| formula | symmetry | case | method | remark | result | experiment |
|---|---|---|---|---|---|---|
| GeHfO8Si2 | Immm | - | LDA | doubtful: it includes the strain energy of another functional's geometry | formation energy -2.85 eV per atom | - |
| CdTe | Cmc21 | - | LDA | - | volume 32.6 Å^3/atom | CdTe (F-43m): volume 34.01 Å³/atom (diffraction) |
| SrGa4O7 | C2/c | +1.5% uniaxial strain along [010] | PBEsol | - | volume 14.3 Å^3/atom | unstrained SrGa4O7 (C2/c): volume 14.11 Å³/atom (diffraction) |
| CuPdTiY | F-43m | - | optB88-vdW | - | formation energy -0.32 eV per atom | - |
| CaCu2GeS2Te2 | Fmm2 | - | PBEsol | - | computed minimum vertical band gap 0.947 eV | - |
| wurtzite CdS | P63mc | -0.5% uniaxial strain along [1-100] | Stillinger-Weber (force field) | - | volume 24.8 Å^3/atom | unstrained CdS (P63mc): volume 25.12 Å³/atom (diffraction) |
| BaCd2O3 | P-3m1 | - | HLE16 | doubtful | directionally averaged hole effective mass (harmonic mean) 1.417 mₑ | - |
| NbMo2 | Cmme | - | LDA | - | computed bandgap energy 0.00 eV | - |
| Al4Ba2Ga3InLa2 | I4mm | with the lattice vectors of Ba2Sr2InGa3Al4 | r2SCAN | - | lowest zone-center optical phonon frequency (negative if imaginary) 64.39 cm^-1 | - |
| AlPtTi6 | Pm-3 | - | PET-MAD-S 1.6 (machine-learned potential) | - | volume 16.3 Å^3/atom | - |
| HfSe2 | P6_3mc | - | rVV10 | - | volume 26.2 Å^3/atom | - |
| Ba2BiO6Sc | R-3 | - | MACE-MPA-0+D3(BJ) (machine-learned potential) | - | volume 15.0 Å^3/atom | - |
| half-Heusler GePtTi | - | - | r2SCAN | - | G_Hill 67.52 GPa; isotropic Young's modulus in the Voigt–Reuss–Hill (VRH) scheme 178.6 GPa; c11 227.7 GPa; c12 138.1 GPa; c44 88.88 GPa; Poisson's ratio from the Hill-averaged bulk and shear moduli 0.323 | - |
| As2Nb | C2/m | -1.5% biaxial strain parallel to (100) | PBEsol | - | lowest zone-center optical phonon frequency (negative if imaginary) 131.2 cm^-1 | - |
| NbS2Se2W | R3m | - | rVV10 | - | formation energy -0.81 eV per atom | - |
| Al2Fe9Zn | P-3m1 | - | PBEsol+SOC | - | net magnetization 1.75 μB per atom | - |
| AuHfPt2 | P4/mmm | with the lattice vectors of HfPt2Ni | GAM | without LO-TO splitting | highest phonon wavenumber at q = 0 (without LO–TO splitting) 201 cm^-1 | - |
| AlCuNiTi | F-43m | under 12 GPa | HSE06 | - | density of states N(E) averaged over approximately EF ± 0.2 eV 0.301 states/eV per atom; average band velocity magnitude at EF 4.393 10⁵ m/s | - |
| LaNi2ScSn2 | P-3m1 | under 2 GPa | r²SCAN+SOC | - | volume 20.5 Å^3/atom | - |
| CN4Ta2W3 | P3m1 | - | r2SCAN | - | lattice parameter a 2.906 Å; length of lattice vector c 14.29 Å; volumetric mass density 15.59 g/cc; average nearest-neighbour interatomic distance 2.198 Å | - |
| GaNi2 | I4/mcm | under 8 GPa | r²SCAN+SOC | - | density of states N(E) averaged over approximately EF ± 0.2 eV 0.663 states/eV per atom | - |
| GaInV10 | C2/m | +2% biaxial (100) strain at constant perpendicular cell length | r2SCAN | - | density of states N(E) averaged over approximately EF ± 0.4 eV 0.969 states/eV per atom; strain energy per atom 13.90 meV/atom; mean biaxial stress (tension positive) 7.496 GPa | - |
| Mg2S3Te2Zn3 | R3m | - | HSE06 | without LO-TO splitting | highest phonon wavenumber at q = 0 (without LO–TO splitting) 366 cm^-1 | - |
| InGa3N4 | P-43m | -1% uniaxial strain along [110] | r2SCAN | - | volume 12.4 Å^3/atom | - |
| Au3LiY4 | P4/mmm | +2.4% biaxial (001) strain at constant perpendicular cell length | PET-OMat-S (machine-learned potential) | - | lowest zone-center optical phonon frequency (negative if imaginary) 26.87 cm^-1 | - |
| Hf3Se2 | I4/mmm | uniaxially strained by +1% along [110] | LDA | - | density of states N(E) averaged over approximately EF ± 0.2 eV 0.353 states/eV per atom; strain energy per atom 1.635 meV/atom; stress along the uniaxial loading direction (positive for tension) 2.576 GPa | - |
| Ti2WB6 | R-3m | - | LDA (VWN) | - | computed bandgap energy 0.00 eV | - |
| BaSr3Zn2 | P4mm | - | optB88-vdW | - | volume 37.9 Å^3/atom | - |
| MnPt5 | Cmmm | -1% biaxial strain parallel to (010) | r2SCAN | - | distance from manganese to the furthest atom in its first coordination sphere 2.791 Å; strain along the (010) plane normal 1.218 % | - |
| spinel GeNi2O4 | - | - | r²SCAN+rVV10 | - | volume 9.8 Å^3/atom | - |
| CaSe8Sr3 | P2 | uniaxially strained by +0.8% along [001] | PBEsol | - | lowest zone-center optical phonon frequency (negative if imaginary) 49.98 cm^-1 | - |
| RbNa2AgSO | Pmn21 | - | PBEsol | - | transverse elastic wave velocity in the polycrystal 1.774 km/s; Debye temperature from elastic constants 205.4 K | - |